| crystal | symmetry | case | method | remark | result | measured |
|---|---|---|---|---|---|---|
| copper gold nitride (Cu3AuN) | Pm-3m, cubic | - | GGA-PBEsol | - | bulk modulus 177 GPa | - |
| HfZr2TiO8 | Pm | +3% biaxial strain in the (001) plane | G0W0+BSE | - | binding energy of the lowest direct exciton 1.424 eV; energy of the lowest bright exciton 4.500 eV; refractive index at 589 nm with excitons 1.854 | - |
| silver tin gallium fluoride (AgSnGaF6) | P3, trigonal | biaxially strained by -1.5% in the (0001) plane | LDA | - | calculated band gap 3.3 eV | - |
| YSn intermetallic | P2_1/m, monoclinic | - | r2SCAN+D3(BJ) | - | density of states within about 0.4 eV of the Fermi level 0.508 states/eV per atom | - |
| barium zirconium titanium nitride (Ba2ZrTiN4) | P4mm, tetragonal | +2.4% biaxial (001) strain at constant perpendicular cell length | r²SCAN | - | energy relative to the unstrained cell 17.20 meV/atom; mean in-plane stress, positive in tension 6.357 GPa | - |
| Ba4N2HI | R-3m | +2.25% uniaxial strain along [0001] | r²SCAN | - | lattice constant a 4.096 Å; lattice constant c 46.68 Å; density 5.180 g/cm³; mean distance to the nearest neighbour 2.941 Å; shortest distance from I to its first shell of neighbours 3.672 Å; longest distance from I to its first shell of neighbours 3.672 Å | - |
| Ga3Al3InP4Sb3 | Cm, monoclinic | - | HSE06 | without LO-TO splitting | highest zone-center phonon frequency 429 cm-1 | - |
| Ca5SrGe2O2 | I4/mmm, tetragonal | - | r2SCANh | doubtful: the cell and its end members may not have kept one structure | energy of mixing from Ca3GeO and Sr3GeO in the Pm-3m structure 15.83 meV/atom | - |
| Ga4SeTe5 | R-3m, rhombohedral | - | rVV10 | - | volume 27 Å³/atom | - |
| Ti3Ru2Au | P4/mmm | - | r2SCAN+SOC | - | volume 15 Å³/atom | - |
| Mo2NiGa | F-43m | - | PET-OMat-S (machine-learned potential) | - | shear modulus (Hill average) 28.18 GPa; Young's modulus (Hill average) 80.57 GPa; elastic constant C11 198.2 GPa; elastic constant C12 186.3 GPa; elastic constant C44 67.94 GPa; Poisson's ratio (Hill average) 0.429 | - |
| CaYPd4Zn2 intermetallic | P-6m2, hexagonal | - | r²SCAN | - | resistivity from phonons at 300 K (in the basal plane) 10.02 μΩ cm; resistivity from phonons at 300 K (along c) 20.97 μΩ cm; electron-phonon coupling constant λ 0.242; electrons' mean free path at 300 K 11.98 nm | - |
| sodium cobalt fluoride (NaCoF6) | R-3, rhombohedral | - | SCAN+rVV10 | - | largest spin moment on one atom 1.283 μB | - |
| tantalum nickel silicide (TaNi2Si2) | I4/mmm, tetragonal | - | PET-OMat-S (machine-learned potential) | - | formation energy -0.5 eV/atom | - |
| zirconium niobium aluminum carbide (Zr3NbAl2C2) | P3m1, trigonal | - | GGA-PBEsol | - | bulk modulus 143 GPa | - |
| NbTiCAs | P-6m2, hexagonal | - | GGA-PBEsol | without LO-TO splitting | highest zone-center phonon frequency 607 cm-1 | - |
| barium palladium zinc silicide (BaPdZn2Si) | I4mm, tetragonal | - | SevenNet-l3i5 (machine-learned potential) | without LO-TO splitting | highest zone-center phonon frequency 224 cm-1 | - |
| CaAuZn2Pb intermetallic | I4mm, tetragonal | - | GGA-PBEsol | - | elastic constant C33 90.56 GPa; elastic constant C44 22.42 GPa; Poisson's ratio (Hill average) 0.388 | - |
| magnesium zinc oxide (Mg3Zn2O5) | I4/mmm, tetragonal | [001]–[100] shear strain: +1.8% | PET-MAD-S 1.6+D3(BJ) (machine-learned potential) | - | mean lattice thermal conductivity at 300 K 14.53 W/(m K); lattice thermal conductivity across the c axis at 300 K 16.59 W/(m K); mean lattice thermal conductivity at 300 K with a single isotope of each element 14.94 W/(m K) | - |
| Li4NCl | R-3m, rhombohedral | biaxially strained by +0.5% in the (0001) plane | GGA-PBEsol | - | energy relative to the unstrained cell 0.209 meV/atom; mean in-plane stress, positive in tension 0.565 GPa | - |
| WHfMoO6 | P312 | - | LDA | - | density of states within about 0.2 eV of the Fermi level 0.599 states/eV per atom; largest spin moment on one atom 0.000 μB | - |
| vanadium molybdenum antimonide (VMoSb4) | Cm, monoclinic | - | r²SCAN | - | volume 21 Å³/atom | - |
| LiGaSeS | I212121 | - | SevenNet-0 (machine-learned potential) | - | transverse speed of sound in a polycrystal 2.211 km/s; elastic Debye temperature 260.9 K | - |
| hexagonal InFeO3 | P63/mmc | at 3 GPa | r²SCAN | not the ground state | volume 12 Å³/atom | InFeO3 (P63/mmc) at ambient pressure: volume 11.67 Å³/atom (296 K, diffraction) |